Simulation summary

formula; space group; case; method; result; experimental value
MoN; P63/mmc, hexagonal; Zn substitutional on Mo (Zn_Mo) (site 1 of 2), 1/16 substitution; DFT (r2SCAN); "lattice constant a 2.847 Å; lattice constant c 11.40 Å; mean distance from the doped site to its 6 nearest neighbours 2.251 Å; change in volume per atom 0.111 %"; -
La3IrNi2Sn3; P31m, trigonal; -; DFT (r2SCAN); "lattice constant a 7.484 Å; lattice constant c 4.185 Å"; -
FeNiPt; Cmcm; -; DFT (r2SCAN); "lattice constant a 4.110 Å; lattice constant b 7.117 Å; lattice constant c 5.266 Å; density 13.35 g/cm³; mean distance to the nearest neighbour 2.459 Å; mean distance from Ni to its 11 nearest neighbours 2.606 Å"; -
NpAsSe; P4/nmm, tetragonal; -; DFT-PBEsol; "lattice constant a 3.914 Å; lattice constant c 8.174 Å"; a = 3.972, c = 8.584 Å (ZrSiS type)
Sc4ZnC2Bi; P-6m2, hexagonal; Hf substitutional on Sc (Hf_Sc) (site 2 of 2), 1/16 substitution; DFT (r2SCAN); "lattice constant a 3.378 Å; lattice constant c 14.57 Å; mean distance from the doped site to its 3 nearest neighbours 2.255 Å; change in volume per atom -0.401 %"; -
KCaCl3; Cmcm; Sr substituting for Ca, 1 in 6; DFT (r2SCAN); "lattice constant a 4.090 Å; lattice constant b 13.50 Å; lattice constant c 10.20 Å; mean distance from the doped site to its 6 nearest neighbours 2.866 Å; change in volume per atom 1.883 %"; -
Ra2LuSbO6; Fm-3m, cubic; Ba substitutional on Ra (Ba_Ra), 7.14% Ba doping; hybrid DFT (HSE06); "lattice constant a 8.438 Å; mean distance from the doped site to its 12 nearest neighbours 2.967 Å; change in volume per atom -0.217 %"; -
PtCu2; -; (001)-oriented slab, ~11 Å thick; DFT-PBEsol; "lattice constant a 3.691 Å; lattice constant b 3.691 Å; mean distance to the nearest neighbour 2.571 Å; height between the outermost atoms 9.153 Å"; -
In3Ga2As3Sb2; F222, orthorhombic; -; DFT (r2SCAN); "lattice constant a 6.106 Å; lattice constant b 6.107 Å; lattice constant c 30.74 Å"; -
SrAg6F8; R-3, rhombohedral; -; DFT-PBEsol; "lattice constant a 9.180 Å; lattice constant c 9.413 Å"; -
NiCu; Pmma, orthorhombic; -; DFT (r2SCAN); "lattice constant a 4.088 Å; lattice constant b 2.471 Å; lattice constant c 4.326 Å; density 9.289 g/cm³; mean distance to the nearest neighbour 2.465 Å; mean distance from Ni to its 12 nearest neighbours 2.489 Å"; -
delafossite CuInO2; R-3m, rhombohedral; Zn substitutional on In (Zn_In), 1/7 substitution; DFT (r2SCAN); "lattice constant a 3.268 Å; lattice constant c 17.34 Å; mean distance from the doped site to its 6 nearest neighbours 2.137 Å; change in volume per atom -2.256 %"; -
TiCoPtAl; I-4m2, tetragonal; -; DFT-PBEsol; "lattice constant a 3.903 Å; lattice constant c 7.030 Å"; -
PdSeO3; -; two-dimensional structure; DFT (r2SCAN); "lattice constant a 6.581 Å; lattice constant b 7.147 Å; height between the outermost atoms 4.380 Å"; -
MnCo2Al; Fm-3m; Cu substituting for Co, 25% Cu; DFT-PBEsol; "lattice constant a 5.686 Å; mean distance from the doped site to its 8 nearest neighbours 2.480 Å; change in volume per atom 3.286 %"; -
Ag2GeSSe2; Cmc21; In substituting for Ge, 1 in 6; DFT (r2SCAN); "lattice constant a 12.25 Å; lattice constant b 7.251 Å; lattice constant c 6.663 Å; mean distance from the doped site to its 4 nearest neighbours 2.543 Å; change in volume per atom 0.972 %"; -
Hf3Zr2C5; I4/mmm, tetragonal; -; DFT (r2SCAN); "lattice constant a 3.302 Å; lattice constant c 23.34 Å; density 10.15 g/cm³; mean distance to the nearest neighbour 2.325 Å; shortest distance between two atoms 2.309 Å"; -
La2Ir5Ni5; Pmmm, orthorhombic; Ag substitutional on Ir (Ag_Ir) (next to 4 Ir and 4 Ni), 20% Ag doping; DFT (r2SCAN); "lattice constant a 4.069 Å; lattice constant b 5.238 Å; lattice constant c 9.090 Å; mean distance from the doped site to its 8 nearest neighbours 2.685 Å; change in volume per atom 2.160 %"; -
ilmenite-type ZnTiO3; R-3, rhombohedral; Si substitutional on Zn (Si_Zn), 1/8 substitution; DFT-PBEsol; "lattice constant a 5.047 Å; lattice constant c 13.72 Å; mean distance from the doped site to its 6 nearest neighbours 1.846 Å; change in volume per atom -1.716 %"; -
Ta4CoSi; P4/mcc, tetragonal; -; DFT (r2SCAN); "lattice constant a 6.170 Å; lattice constant c 4.972 Å"; a = 6.178, c = 4.984 Å (polycrystal, 300 K, powder X-ray Rietveld)
Ni2AuGa; P4/mmm, tetragonal; -; DFT (r2SCAN); "lattice constant a 3.804 Å; lattice constant c 3.573 Å"; -
La3RhAl3Sn2; P31m, trigonal; -; DFT (r2SCAN); "lattice constant a 7.530 Å; lattice constant c 4.541 Å"; -
Y3GeTe2; C2/m, monoclinic; I substitutional on Te (I_Te) (site 1 of 3), 1/12 substitution; DFT (r2SCAN); "lattice constant a 7.443 Å; lattice constant b 12.88 Å; lattice constant c 7.509 Å; mean distance from the doped site to its 6 nearest neighbours 3.171 Å; change in volume per atom 0.160 %"; -
TaW3Mo2; P4/mmm, tetragonal; -; DFT (r2SCAN); "lattice constant a 3.181 Å; lattice constant c 9.557 Å; density 15.88 g/cm³; mean distance to the nearest neighbour 2.744 Å; mean distance from W to its 8 nearest neighbours 2.746 Å"; -
RbAlS2; Ama2, orthorhombic; -; DFT (r2SCAN); "lattice constant a 5.803 Å; lattice constant b 12.39 Å; lattice constant c 7.065 Å; density 2.308 g/cm³; mean distance to the nearest neighbour 2.532 Å; shortest distance between two atoms 2.250 Å"; -
NaMg15C24; Cm; -; DFT (r2SCAN); "lattice constant a 10.60 Å; lattice constant b 14.77 Å; lattice constant c 8.346 Å"; -
HfFe5; F-43m; Ti substituting for Hf, 1 in 4; DFT-PBEsol; "lattice constant a 6.663 Å; mean distance from the doped site to its 16 nearest neighbours 2.769 Å; change in volume per atom -1.433 %"; -
LaCr2Si2C; P4/mmm, tetragonal; -; DFT-PBEsol; "lattice constant a 3.967 Å; lattice constant c 5.383 Å"; a = 4.063, c = 5.43 Å (polycrystal, powder XRD)
Sr2Rh2GeSi; P4mm; -; DFT-PBEsol; "lattice constant a 4.094 Å; lattice constant c 8.447 Å"; -
beta-GaSe; P63/mmc, hexagonal; -; r2SCAN+D3(BJ); "lattice constant a 3.755 Å; lattice constant c 16.18 Å"; a = 3.755 Å (β (GaS type), β assignment uncertain)
MgZnSe2; Cm, monoclinic; -; DFT (r2SCAN); "lattice constant a 27.79 Å; lattice constant b 4.100 Å; lattice constant c 7.119 Å"; -
Ag3Cu4; P1, triclinic; -; DFT (r2SCAN); "lattice constant a 2.778 Å; lattice constant b 5.566 Å; lattice constant c 6.792 Å"; -